First-principles data

* BiCdClS₂ (Pnma): r2SCAN+D3 atomic volume 23.6 Å³ per atom [lab value: volume 23.76 Å³/atom (293 K, diffraction)]
* CaCu₂GdGe₂ (P3̄m1): DFT (r2SCAN) atomic volume 20.1 Å³ per atom
* F₇LiNiV (C2): r2SCAN+U atomic volume 11.0 Å³ per atom
* Pd₂SbTe (Fm3̄m): DFT (r2SCAN) atomic volume 19.9 Å³ per atom
* 1T-MnSe₂: DFT (r2SCAN) atomic volume 22.2 Å³ per atom [lab value: MnSe2 (Pa-3): volume 22.02 Å³/atom (diffraction)]
* NiSO4·4H2O (P1): r2SCAN+rVV10 atomic volume 7.8 Å³ per atom
* CuNa₂Se₃Y (P2₁/m): hybrid DFT (HSE06) atomic volume 22.9 Å³ per atom
* CrFe₂GaGe₂ (Amm2): DFT (r2SCAN) atomic volume 15.1 Å³ per atom